Simulation summary

Formula; Symmetry; Case; Functional; V/N [Å^3/atom]; measured
Ba2GaNbO6; Fm-3m, No. 225; -; DFT (r2SCAN); 13.1; -
rock-salt tantalum(IV) carbide; -; biaxially strained by -2.4% in the (111) plane; PET-OMat-S (machine-learned potential); 10.9; unstrained TaC (Fm-3m): volume = 11.04 Å³/atom (diffraction)